Simulation summary

Compound & Space group & System & Theory & Remark & Result & expt. \\
\hline
hexagonal ordered GaSe$_{0.75}$S$_{0.25}$ & P$\bar{6}$m2 & - & PET-MAD-S 1.6+D3(BJ) (machine-learned potential) & - & elastic stiffness coefficient c$_{44}$ 9.95 GPa; Poisson's ratio (Voigt–Reuss–Hill average) 0.254 & - \\
monoclinic ordered Mg$_{0.25}$Hg$_{0.75}$Se & Pm & with the lattice vectors of MgHg$_3$S$_4$ & r2SCANh & - & calculated energy band gap 1.03 eV & - \\
orthorhombic AlHf$_2$Zr & Pmm2 & biaxial ε$_∥$ = -1.6%, (010) plane & r²SCAN & - & DOS within ~0.2 eV of E$_F$ 0.800 states/eV per atom; mean magnitude of the group velocity on the Fermi surface 2.758 10⁵ m/s & - \\
ordered W$_{0.5}$Mo$_{0.5}$S$_2$ & - & isolated sheet, ε$_{xx}$ = +2%, other strain components zero, x ∥ shortest lattice vector & GGA-PBEsol & - & strain-induced change in total energy 4.755 meV atom⁻¹; uniaxial membrane stress (negative in compression) 2.730 N/m & - \\
monoclinic HfS$_4$Sn & P2/m & (100) biaxial strain, ε$_∥$ = +3%, ε$_⊥$ = 0 & PBE+D3(BJ) & - & minimum optical phonon frequency ω$_{min}$ at the Γ point (imaginary modes negative) 44.38 cm⁻¹ & - \\
HfZrN2 & C2/m & - & PET-OMat-S (machine-learned potential) & - & minimum optical phonon frequency ω$_{min}$ at the Γ point (imaginary modes negative) 108.6 cm⁻¹ & - \\
tetragonal AlMo$_6$Pt & P$\bar{4}$m2 & uniaxially strained by +1.5% along [100] & GGA-PBE & - & DOS within ~0.4 eV of E$_F$ 0.748 states/eV per atom & - \\
alpha-Ti & P63/mmc & +1.5% uniaxial strain along [1-100], other dimensions held & GGA-PBE & without LO-TO splitting & highest-frequency Γ mode without LO–TO splitting 173 cm⁻¹ & - \\
trigonal ordered In$_{0.5}$Ga$_{0.5}$N & P3m1 & - & GFN1-xTB (tight binding) & - & cell volume per atom 15.0 Å^3/atom & - \\
tetragonal GeO$_2$ & P4$_1$2$_1$2 & - & HSE & - & calculated energy band gap 5.46 eV & GeO2 (rutile, P42/mnm): band gap 4.68 eV \\
InGa & C2/m & - & GGA-PBE & - & DOS within ~0.2 eV of E$_F$ 0.398 states/eV per atom; mean magnitude of the group velocity on the Fermi surface 13.77 10⁵ m/s & - \\
BaNiO3-type BaSe$_3$Zr & - & at 2 GPa & GGA-PBE & - & a-axis length 7.114 angstrom; c-axis lattice parameter 6.324 angstrom; theoretical density 5.577 g/cm^3; mean nearest-neighbour distance 2.857 angstrom; minimum distance from Ba to its nearest neighbors 3.559 angstrom; longest Ba–neighbour distance in the first coordination sphere 3.710 angstrom & - \\
BaSrRu2O6 & P4/mmm & - & GGA-PBEsol & - & magnetic moment 0.00 μB per atom & - \\
brookite O$_2$Ti & - & biaxial ε$_∥$ = -1.5%, (100) plane & rigid-ion Morse (force field) & without LO-TO splitting & highest-frequency Γ mode without LO–TO splitting 893 cm⁻¹ & unstrained O2Ti (rutile, P42/mnm): highest zone-centre phonon 826 cm⁻¹ (Raman) \\
rhombohedral Al$_4$AsNP$_2$ & R3m & - & PET-MAD-S 1.6 (machine-learned potential) & - & Hill shear modulus 46.10 GPa; E$_{VRH}$ 118.4 GPa; elastic stiffness coefficient c$_{11}$ 144.4 GPa; elastic stiffness coefficient c$_{12}$ 69.36 GPa; elastic stiffness coefficient c$_{13}$ 46.55 GPa; elastic stiffness coefficient c$_{33}$ 213.8 GPa & - \\
tetragonal O$_3$PbTi & - & uniaxially strained by +1.6% along [001] & PW91 & - & strain-induced change in total energy 0.290 meV atom⁻¹; uniaxial stress (tension positive) 0.485 GPa & - \\